Ti2Nb2CrN5 [R-3m], R-3m order with 29% unlike pairs | DFT (PBEsol) | a-axis lattice constant: 3.007 Å | c-axis length: 36.77 Å | density ρ: 6.984 g/cm3 | mean distance to the closest neighbouring atom: 2.111 Å
Hf₂N₂O [No. 12], (001) biaxial strain, ε = -1% | HSE06@PBE | calculated Eg: 3.17 eV
C10H10F6IN2P [C2/m] | r2SCAN+D3(BJ) | volume: 11.8 Å³/atom; vs experiment: volume 12.43 Å³/atom (170 K, diffraction)
La₄Tl₂O [No. 139] | r2SCAN+D3(BJ)-ATM | volume: 29.7 Å³/atom
Fe₅B₂Si [No. 140], +1.6% [100] uniaxial strain | r2SCAN meta-GGA | magnetic moment: 1.41 μ_B/atom; vs experiment: unstrained Fe5B2Si (tetragonal Cr5B3 type, I4/mcm): saturation moment per atom 1.133 μB (ceramic, 5 K, SQUID magnetometry)
ScInCS [No. 10], +1.5% [001] uniaxial strain | PET-MAD-S 1.6 (machine-learned potential) | volume: 16.1 Å³/atom
SrZnF₄ [No. 88], (100) biaxial strain, ε = +1% | CHGNet 0.3.0 (machine-learned potential) | volume: 15.1 Å³/atom; vs experiment: unstrained SrZnF4 (I41/a): volume 14.42 Å³/atom (diffraction)
Ca2Cu2BiSb [P-4m2] | DFT (PBEsol) | elastic stiffness coefficient c33: 116.8 GPa | elastic stiffness coefficient c44: 32.82 GPa | ν_VRH: 0.242 | isotropic aggregate VP: 4.067 km s⁻¹ | transverse sound velocity vt of the polycrystalline aggregate: 2.373 km s⁻¹ | ΘD (elastic): 275.9 K
SrTiO₃ [No. 99] | DFT-LDA | electron effective mass m*: 0.53 mₑ; vs experiment: SrTiO3 (Pm-3m): electron mass 1.5 mₑ (a cyclotron mass, at a low temperature, by quantum oscillations, on electron-doped single crystals)
Ta₄FeP [No. 124], (001) biaxial strain, ε = +2.4% | DFT (PBEsol) | reflectance (589 nm): 57.10 % | RI at 193 nm: 1.838
ordered In₀.₆Al₀.₄P₀.₂Sb₀.₈ [No. 8] | DFT (PBEsol) | calculated lowest direct bandgap: 0.176 eV
Nb6NiPt [Pm-3] | SevenNet-l3i5 (machine-learned potential) | volume: 17.2 Å³/atom
Mn₃Fe₄Co [No. 10], at 20 GPa | MEAM (force field) | volume: 10.7 Å³/atom
ordered Ga₁.₅Al₁.₅N₂P [No. 156] | r2SCAN meta-GGA | volume: 13.6 Å³/atom
TiNb3W3Al [R3], +0.75% uniaxial strain along [11-20] | MACE-MPA-0 (machine-learned potential) | E(ε) − E(0): 0.443 meV/atom | uniaxial stress (+ tensile, − compressive): 1.128 GPa
RaMnSO6 [P312], at 6 GPa | BEEF-vdW | volume: 12.9 Å³/atom
Hf₂Ir₂CoNiAl₂ [No. 115], uniaxially strained by +2% along [100], zero transverse strain | r2SCAN meta-GGA | mean density of states in a window of roughly ±0.2 eV centred on EF: 0.420 states/eV per atom | spin polarisation of the electronic states near the Fermi level: 32.28 % | highest spin moment of any atom: 1.446 Bohr magnetons | uniaxial stress (+ tensile, − compressive): 5.952 GPa
chalcopyrite CuGaTe₂ [No. 122] | PBE0 | calculated Eg: 1.91 eV; vs experiment: band gap 1.24 eV (chalcopyrite)
MgBe3Ge4P8 [C2] | HSE06 hybrid DFT | calculated Eg: 1.75 eV
Ti2WP2 [P4/mbm] | HSE12s | calculated Eg: 0.00 eV
CaZnSi [No. 187] | r2SCAN meta-GGA | ΘD (elastic): 417.2 K
HfIr₂VO₈ [No. 21] | DFT (PBEsol) | volume: 12.2 Å³/atom
MnFePtNi [No. 47] | PET-OMat-S (machine-learned potential) | formation energy from the elements: -0.17 eV per atom
Mo₃Co₃Al₂ [No. 155] | HSE06 hybrid DFT | formation energy from the elements: 0.26 eV per atom
MgLuCu₂ [No. 63] | HSE06 hybrid DFT | volume: 19.2 Å³/atom
Ta₄MoSSe₉ [No. 160] | rVV10 | mean density of states in a window of roughly ±0.4 eV centred on EF: 0.558 states/eV per atom
BaBiCuS₃ [No. 63] | DFT (PBEsol) (remark: doubtful) | mh* (harmonic average over directions): 2.578 mₑ
SiO₂ [No. 230] | DFT (PBEsol) | static relative permittivity: 3.6; vs experiment: SiO2 (amorphous, quartz glass): static permittivity 3.8
CsInI₃ [No. 148], (0001) biaxial strain, ε∥ = +1.5%, ε⊥ = 0 | r2SCAN meta-GGA | E(ε) − E(0): 2.065 meV/atom | direction-averaged in-plane stress σip (positive for tension): 0.491 GPa
ordered Cd₀.₂₅Zn₀.₇₅S [No. 115] | MACE-MPA-0 (machine-learned potential) | G_VRH: 26.29 GPa | Young's modulus (Voigt–Reuss–Hill average): 69.53 GPa | elastic stiffness coefficient c11: 109.3 GPa | elastic stiffness coefficient c12: 28.80 GPa | elastic stiffness coefficient c13: 55.52 GPa | elastic stiffness coefficient c33: 88.17 GPa
V₅Ru₃ [No. 123] | PET-OMAD-S (machine-learned potential) | lowest zone-centre optic mode frequency (negative when imaginary): 88.93 cm-1
In2AlN2Sb [P3m1] | r2SCAN meta-GGA (remark: doubtful) | mean density of states in a window of roughly ±0.4 eV centred on EF: 0.150 states/eV per atom